1. tetragonal InTe in I4/mcm, #140: DFT (PBEsol) bulk modulus 27 GPa [experiment: bulk modulus 28.7 GPa (high-pressure diffraction)]
2. Li2YO6I in R-3: SevenNet-l3i5 (machine-learned potential) bulk modulus 110 GPa
3. Mg11YCu in C2/m: SevenNet-0 (machine-learned potential) bulk modulus 40 GPa
4. Ir3 La8 in R3̄, #148: MACE-MPA-0 (machine-learned potential) bulk modulus 28 GPa